Within SevenNet-0 (machine-learned potential), LaNb₂Ru₃ (P4/mmm, No. 123) (remark: without LO-TO splitting) is found to have a top zone-centre optical mode of 198 cm-1.
Within HSE06 hybrid DFT, Mn₂B₂Si (Cmmm, No. 65) (-2.4% (001) biaxial strain, out-of-plane dimension fixed) (remark: without LO-TO splitting) is found to have a top zone-centre optical mode of 1042 cm-1.
Within PET-MAD-S 1.6+D3(BJ) (machine-learned potential), SrYAgSe₃ (Cmcm, No. 63) (remark: without LO-TO splitting) is found to have a top zone-centre optical mode of 196 cm-1.
LaWO4 (Cmmm) was studied in DFT (PBEsol) (remark: without LO-TO splitting), where its top zone-centre optical mode equals 785 cm-1.
KNa₂As (Fm3̄m, No. 225) was studied in DFT (PBEsol) (remark: without LO-TO splitting), where its top zone-centre optical mode equals 166 cm-1.
Within HSE06 hybrid DFT, MnCo₂Pt (P4/mmm, No. 123) (remark: without LO-TO splitting) is found to have a top zone-centre optical mode of 261 cm-1.
In₄PAsSb₂ (Pmm2, No. 25) (pressurized to 3 GPa) was studied in r2SCAN meta-GGA (remark: without LO-TO splitting), where its top zone-centre optical mode equals 304 cm-1.
MoNi₄ (I4/m, No. 87) (-1.5% isotropic strain within the (001) plane) was studied in r2SCAN meta-GGA (remark: without LO-TO splitting), where its top zone-centre optical mode equals 273 cm-1.
Within DFT (PBEsol), NaGaSnO₄ (I4̄, No. 82) (remark: without LO-TO splitting) is found to have a top zone-centre optical mode of 739 cm-1.
Within r²SCAN+D3(BJ), IBr (P2₁/c, No. 14) (pressurized to 3 GPa) (remark: without LO-TO splitting) is found to have a top zone-centre optical mode of 231 cm-1.
Within HSE06 hybrid DFT, CuNb₅ (Cmmm, No. 65) (remark: without LO-TO splitting) is found to have a top zone-centre optical mode of 225 cm-1.
Within r2SCAN meta-GGA, Li₂ZnThTe₄ (P2/m, No. 10) (remark: without LO-TO splitting) is found to have a top zone-centre optical mode of 276 cm-1.
Within r2SCAN meta-GGA, Ir₂PdGa₃ (P4/mmm, No. 123) (remark: without LO-TO splitting) is found to have a top zone-centre optical mode of 245 cm-1.
Within HSE06 hybrid DFT, AgCr₂BiF₈ (I422, No. 97) (remark: without LO-TO splitting) is found to have a top zone-centre optical mode of 485 cm-1.
As measured, unstrained ZnAl2O4 (Fd-3m) has a highest zone-centre phonon of 758 cm⁻¹ (single crystal, Raman). ZnAl₂O₄ spinel (ε_[110] = -2.25%, uniaxial) was studied in HSE06 hybrid DFT (remark: without LO-TO splitting), where its top zone-centre optical mode equals 794 cm-1.
Within HISS, Sc₂S (P4/nmm, No. 129) (remark: without LO-TO splitting) is found to have a top zone-centre optical mode of 346 cm-1.
Al₃GaN₂As₂ (Amm2, No. 38) was studied in r2SCAN meta-GGA (remark: without LO-TO splitting), where its top zone-centre optical mode equals 559 cm-1.
Within DFT (PBEsol), Ti₂VIr₂CuGa₂ (P4̄m2, No. 115) (remark: without LO-TO splitting) is found to have a top zone-centre optical mode of 292 cm-1.
Within DFT (PBEsol), RbBe₂F₅ (C2, No. 5) (shear strain of +4.5% between the [010] and [100] directions) (remark: without LO-TO splitting) is found to have a top zone-centre optical mode of 950 cm-1.
Within HSE06 hybrid DFT, IrRhAl4 (C2/m) (remark: without LO-TO splitting) is found to have a top zone-centre optical mode of 445 cm-1.
SrRu₂GeAs (I4mm, No. 107) was studied in PET-OMat-S (machine-learned potential) (remark: without LO-TO splitting), where its top zone-centre optical mode equals 269 cm-1.
Within HSE06 hybrid DFT, AuCuAl₂Se₄ (I4̄, No. 82) (shear strain of +3.38% between the [100] and [001] directions) (remark: without LO-TO splitting) is found to have a top zone-centre optical mode of 369 cm-1.
Within MACE-MPA-0+D3(BJ) (machine-learned potential), ZrTiS4Br4 (C2) (remark: without LO-TO splitting) is found to have a top zone-centre optical mode of 553 cm-1.
Within PET-MAD-S 1.6 (machine-learned potential), Ag2CdZrS4 (I-42m) (-1.5% biaxial strain in the (100) plane, other dimensions held) (remark: without LO-TO splitting) is found to have a top zone-centre optical mode of 372 cm-1.